Calculated properties

| compound | space group | system | functional | remark | result | experimental value |
|---|---|---|---|---|---|---|
| Fe4Co5Pd | Cmmm | - | SevenNet-0 (machine-learned potential) | doubtful: it relaxed to a cell whose proportions differ from the given one's by over 8% | frequency of the lowest Γ-point optical mode (negative values denote imaginary frequencies) -72.00 cm^-1 | - |
| monoclinic Mg₂HgIn₂Si | Pm, #6 | - | DFT-r2SCAN | - | density of electronic states g(E) within roughly 0.4 eV on either side of the Fermi level 0.327 states/eV per atom | - |
| NbWS₂Se₂ | - | free-standing 2D crystal, -0.75% in-plane biaxial strain | r2SCAN+rVV10 | - | density of electronic states g(E) within roughly 0.2 eV on either side of the Fermi level 0.610 states/eV per atom | - |
| rock-salt vanadium monocarbide | - | - | revPBE | - | atomic volume 9 Å3/atom | volume = 9.14 Å³/atom (diffraction) |
| trigonal KNaSi₇ | P3m1, #156 | - | PET-OMat-S (machine-learned potential) | - | elastic constant C44 20.08 GPa | - |
| trigonal Fe₂PdMn | P3m1, #156 | +1% isotropic strain within the (0001) plane | rVV10 | not the ground state; doubtful | net magnetization 0.7 μB/atom | - |
| InSbNP | P3m1 | - | PBE+D3(BJ) | - | atomic volume 23 Å3/atom | - |
| L12 triiron aluminide | - | opposite spins on successive (111) layers | DFT-PBEsol | - | mass density 7.093 g/cm3; average nearest-neighbor distance 2.484 Å | Fe3Al (Fm-3m): density = 6.7 g/cm³ |
| orthorhombic AsSbSe₃ | Pnma, #62 | - | PET-OMat-S+D3(BJ) (machine-learned potential) | without LO-TO splitting | ω_max(Γ) 238 cm^-1 | - |
| monoclinic AuAg₃Sn₄ | P2/m, #10 | - | DFT-PBEsol | - | formation energy per atom -0.1 eV/atom | - |
| orthorhombic TiTaAl₆ | Cmmm, #65 | - | rev-vdW-DF2 | - | density of electronic states g(E) within roughly 0.2 eV on either side of the Fermi level 0.295 states/eV per atom | - |
| rhombohedral InAl₃O₆ | R3, #146 | +0.75% isotropic strain within the (10-10) plane | DFT-PBE | - | atomic volume 10 Å3/atom | - |
| trigonal MoReS₄ | P-3m1, #164 | external pressure of 2 GPa | PBE+D3(BJ) | - | atomic volume 16 Å3/atom | - |
| VMo2N3 | P63/mmc | - | DFT-r2SCAN | doubtful: it includes the strain energy of another functional's geometry | formation energy per atom -0.8 eV/atom | - |
| tetragonal Cu₂NiPbS₄ | I-4, #82 | [001] axis strained by +1.6%, remaining dimensions unchanged | DFT-PBEsol | - | density of electronic states g(E) within roughly 0.2 eV on either side of the Fermi level 0.710 states/eV per atom | - |
| δ2-molybdenum mononitride | - | +2.25% isotropic strain within the (0001) plane | DFT-PBE | - | density of electronic states g(E) within roughly 0.2 eV on either side of the Fermi level 0.487 states/eV per atom; Fermi-surface average of v_F 6.522 10⁵ m/s; energy relative to the unstrained structure 18.99 meV atom⁻¹; half-trace of the in-plane stress tensor (compression negative) 13.46 GPa | - |